Calculated properties

- hexagonal Gd₂O₃, -1% biaxial strain parallel to (0001): PBEsol largest atomic spin magnetic moment 6.777 μB, strain energy 2.500 meV atom⁻¹, avg. in-plane stress (+ = tension) -2.885 GPa
- orthorhombic Gd₂Co₃Zn₉ intermetallic (Cmcm): PBE+U largest atomic spin magnetic moment 6.950 μB
- Mn3AgO4 (R-3c): PBE+U largest atomic spin magnetic moment 4.410 μB
- rhombohedral Ti₃TaCo₈ intermetallic (R3m): PBEsol (remark: doubtful) largest atomic spin magnetic moment 0.157 μB
- orthorhombic Na₃Li₂CrO₄ (sodium lithium chromium oxide) (Pmn2₁): r2SCAN largest atomic spin magnetic moment 2.760 μB
- tetragonal Ta₂CoC₂ (tantalum cobalt carbide) (P4/mnc): PBE largest atomic spin magnetic moment 0.000 μB
- rhombohedral Mn₂P₂S₃Se₃ (R3): PBE largest atomic spin magnetic moment 4.073 μB; vs observed: MnPS1.5Se1.5 (alloy, layered rhombohedral, MnPSe3 type, R-3): ordered moment 4.37 μB (for Mn, 15 K, neutron magnetic PDF)
- cubic Li₄CoF₇ (lithium cobalt fluoride) (F4̄3m), +1.5% biaxial strain in (001), no Poisson relaxation: PBE (remark: doubtful) largest atomic spin magnetic moment 3.131 μB
- hexagonal VRhAl intermetallic (P6̄2m): PBE largest atomic spin magnetic moment 0.000 μB
- rhombohedral Eu₂Cd₆Al₃ intermetallic (R3̄c): PBE+U largest atomic spin magnetic moment 6.760 μB
- crednerite MnCuO₂, [001]–[010] shear strain: +1.8%: r2SCAN (remark: not the ground state) largest atomic spin magnetic moment 3.314 μB; vs observed: unstrained MnCuO2 (C2/m): ordered moment 3.03 μB (for Mn, 4 K, neutron powder diffraction)
- monoclinic PbMnO₄ (lead manganese oxide) (P2₁/c): PBE+U largest atomic spin magnetic moment 1.170 μB
- BiRuFe2O6 (R3): PBE+U largest atomic spin magnetic moment 4.100 μB
- monoclinic NiP₂GeSe₆ (C2), at the lattice parameters of NiP₂SnSe₆: vdW-DF-C09 largest atomic spin magnetic moment 1.121 μB
- orthorhombic YLu₃V₄O₁₆ (yttrium lutetium vanadium oxide) (C222): PBE+U largest atomic spin magnetic moment 0.000 μB
- monoclinic MnCl₂ (manganese chloride) (C2/m), +2.4% biaxial strain in (001), no Poisson relaxation: rev-vdW-DF2 largest atomic spin magnetic moment 4.420 μB, strain energy 5.397 meV atom⁻¹, avg. in-plane stress (+ = tension) 1.831 GPa
- triclinic NaMnO₂ (sodium manganese oxide) (P1̄), ε_[001] = -0.5%, uniaxial: HSE03 largest atomic spin magnetic moment 3.296 μB; vs observed: unstrained NaMnO2 (P-1): ordered moment 2.92 μB (for Mn, neutron powder diffraction)
- orthorhombic VCrO₄, ε_[001] = -0.5%, uniaxial: PBE+U largest atomic spin magnetic moment 2.819 μB; vs observed: unstrained VCrO4 (Cmcm): ordered moment 2.1 μB (powder, for Cr, 4.2 K, low-resolution neutron diffraction)
- Ag6Cr2GeF18 (P321): PBE+U largest atomic spin magnetic moment 2.900 μB
- Rb2Co3SnF12 (R-3m): r2SCAN largest atomic spin magnetic moment 2.770 μB
- monoclinic Na₄FeO₃ (sodium iron oxide) (Cc), ε_[001] = +2%, uniaxial: r2SCAN largest atomic spin magnetic moment 3.494 μB, strain energy 1.251 meV atom⁻¹, applied uniaxial stress (σ > 0 for tension) 1.212 GPa
- orthorhombic MnLi₂SiO₄ (Fmm2), +1% biaxial strain parallel to (100): PBEsol+U largest atomic spin magnetic moment 3.984 μB
- Cr₂CdS₄ thiospinel: r2SCAN largest atomic spin magnetic moment 3.073 μB; vs observed: ordered moment 3 μB (normal cubic spinel, single crystal, for Cr, 2 K, SQUID magnetometry)
- Cd2MnO4 (Fmmm), at 2.5 GPa: revPBE largest atomic spin magnetic moment 2.218 μB